Lattice constant c: calculated and measured

### hexagonal close-packed Zr
| source | value | notes |
|---|---|---|
| measured | 5.14 Å | hcp, 298 K |
| measured | 5.148 Å | α, hcp, 298 K |
| measured | 5.146 Å | α, hexagonal |
| r2SCAN+D3 | 5.125 Å | calculated |
| GGA-PBE | 5.172 Å | calculated |
| HSE | 5.139 Å | calculated |
| r²SCAN | 5.152 Å | calculated |
| PBE0 | 5.133 Å | calculated |

### DyMn2Si2 (I4/mmm)
| source | value | notes |
|---|---|---|
| measured | 10.453 Å | ThCr2Si2 type, powder, X-ray diffraction |
| GGA-PBEsol | 10.14 Å | calculated |

### UOsGa5 (P4/mmm)
| source | value | notes |
|---|---|---|
| measured | 6.813 Å | HoGa5Co type |
| GGA-PBEsol | 6.61 Å | calculated |

### SmRu3B2 (P6/mmm)
| source | value | notes |
|---|---|---|
| measured | 3.01 Å | hexagonal CeCo3B2 type |
| measured | 2.997 Å | hexagonal CeCo3B2 type |
| GGA-PBEsol | 2.946 Å | calculated |

### UAs2 (P4/nmm)
| source | value | notes |
|---|---|---|
| measured | 8.132 Å | Cu2Sb type |
| measured | 8.134 Å | - |
| measured | 8.125 Å | tetragonal anti-Cu2Sb type, single crystal, single-crystal X-ray diffraction |
| measured | 8.116 Å | diffraction |
| DFT-LDA | 7.846 Å | calculated |
| r²SCAN | 8.254 Å | calculated |
| rev-vdW-DF2 | 8.038 Å | calculated |
| BEEF-vdW | 8.232 Å | calculated |
| GGA-PBEsol | 7.911 Å | calculated |

### PuCl3 (P63/m)
| source | value | notes |
|---|---|---|
| measured | 4.246 Å | Y(OH)3 type |
| measured | 4.243 Å | hexagonal |
| GGA-PBEsol | 4.155 Å | calculated |

### Mo3InTe3 (P63/m)
| source | value | notes |
|---|---|---|
| measured | 4.591 Å | - |
| measured | 4.58 Å | - |
| measured | 4.59 Å | Tl2Mo6Se6 type, powder, X-ray diffraction |
| measured | 4.581 Å | - |
| r²SCAN | 4.591 Å | calculated |
| GGA-PBE | 4.604 Å | calculated |
| GGA-PBEsol | 4.563 Å | calculated |
| DFT-LDA | 4.534 Å | calculated |

### γ-glycine (C2H5NO2)
| source | value | notes |
|---|---|---|
| measured | 5.484 Å | 153 K, diffraction |
| HSE06+D3 | 5.449 Å | calculated |

### delta-TiCu (P4/mmm)
| source | value | notes |
|---|---|---|
| measured | 2.856 Å | diffraction |
| GGA-PBE | 3.828 Å | calculated |
| GGA-PBEsol | 3.797 Å | calculated |
| r²SCAN | 3.764 Å | calculated |

### CuTiSn (P63mc)
| source | value | notes |
|---|---|---|
| measured | 6.017 Å | powder |
| GGA-PBEsol | 5.97 Å | calculated |
| GGA-PBE | 6.067 Å | calculated |
| r²SCAN | 6.09 Å | calculated |

### YbBi2O4Br (P4/mmm)
| source | value | notes |
|---|---|---|
| measured | 9.13 Å | diffraction |
| r²SCAN | 9.184 Å | calculated |

### LuFe6Ge6 (P6/mmm)
| source | value | notes |
|---|---|---|
| measured | 8.083 Å | powder X-ray diffraction |
| GGA-PBE | 8.113 Å | calculated |

### Tb2BiO2 (I4/mmm)
| source | value | notes |
|---|---|---|
| measured | 13.326 Å | ThCr2Si2 type, polycrystal, powder XRD Rietveld |
| GGA-PBEsol | 13.23 Å | calculated |
| GGA-PBE | 13.65 Å | calculated |

### D019 YAl3 (P63/mmc)
| source | value | notes |
|---|---|---|
| measured | 4.582 Å | - |
| measured | 4.584 Å | hexagonal, low-temperature |
| HSE | 4.633 Å | calculated |
| DFT-LDA | 4.557 Å | calculated |
| GGA-PBE | 4.573 Å | calculated |
| PBE0 | 4.625 Å | calculated |
| r²SCAN | 4.558 Å | calculated |

### ZrFe4Si2 (P42/mnm)
| source | value | notes |
|---|---|---|
| measured | 3.755 Å | X-ray diffraction |
| measured | 3.755 Å | tetragonal ZrFe4Si2-type, powder x-ray diffraction |
| GGA-PBEsol | 3.662 Å | calculated |
| r²SCAN | 3.793 Å | calculated |
| GGA-PBE | 3.725 Å | calculated |

### LaCrGe3 (P63/mmc)
| source | value | notes |
|---|---|---|
| measured | 5.765 Å | polycrystal, 295 K, powder X-ray diffraction |
| measured | 5.745 Å | 295 K, neutron powder diffraction |
| measured | 5.752 Å | hexagonal perovskite, 5 K, neutron powder diffraction |
| GGA-PBEsol | 5.652 Å | calculated |
| GGA-PBE | 5.756 Å | calculated |